Ta2Mo2S5Se3 [Pm], -1% biaxial strain in the (001) plane | PBE+D3(BJ) (remark: doubtful) | density of states within about 0.4 eV of the Fermi level: 0.468 states/eV per atom
Ga2 In1 N4 Sc1 [P3m1, No. 156], uniaxial strain ε = -1% along [0001] | GGA-PBEsol (remark: without LO-TO splitting) | highest zone-center phonon frequency: 682 cm⁻¹
Al2 Ga1 In1 O6 [R3, No. 146], uniaxial strain ε = +1.6% along [11-20] | GGA-PBEsol (remark: doubtful) | hole mass (harmonic mean over directions): 1.666 m_e
Cs1 K1 Mg1 Te2 [P-4m2, No. 115] | r²SCAN | elastic Debye temperature: 133.1 K
Br1 Lu1 S1 [Pmmn, No. 59] | r²SCAN (remark: doubtful: it includes the strain energy of another functional's geometry) | formation energy: -2.3 eV per atom
C1 Ge3 [P-4m2, No. 115], -2.4% equibiaxial strain in (110) | GFN1-xTB (tight binding) | volume: 18 Å³ per atom
In2Ga3AlP6 [Cm] | GGA-PBEsol | shortest distance from In to its first shell of neighbours: 2.507 Å | longest distance from In to its first shell of neighbours: 2.541 Å
Co3Cu4Pt [P3m1] | PW91 | net magnetic moment: 0.6 μB per atom
iron monoboride (FeB) [Pnma, No. 62], uniaxial strain ε = +1% along [001] | GGA-PBEsol | net magnetic moment: 0.6 μB per atom [experimental value: unstrained FeB (FeB type, Pnma): saturation moment per atom = 0.56 μB (bulk magnetic measurements)]
Hg5 S1 Te4 [R3m, No. 160] | GGA-PBE | volume: 35 Å³ per atom
carbon dioxide (CO2) [P3221, No. 154], P = 5 GPa | HSE06@PBE | theoretical smallest direct gap: 8.904 eV
Cd1 Hg1 O2 [P4/mmm, No. 123], uniaxial strain ε = +2.25% along [100] | DFT-LDA | theoretical band gap: 0.0 eV
Zr3PtSi4 [Pm] | GGA-PBE | volume: 18 Å³ per atom
Al8 Ba1 Zr1 [C2/m, No. 12], uniaxial strain ε = +2.4% along [010] | GGA-PBEsol | volume: 21 Å³ per atom
tin(IV) sulfide (SnS2) [Fd-3m, No. 227] | DFT-LDA (remark: without LO-TO splitting) | highest zone-center phonon frequency: 319 cm⁻¹ [experimental value: SnS2 (P-3m1): highest zone-centre phonon = 339 cm⁻¹ (single crystal, room-temperature far-infrared reflectivity)]
Ca1 I2 O2 Zr1 [P4mm, No. 99], P = 1 GPa | PBE+D3(BJ) | theoretical smallest direct gap: 2.306 eV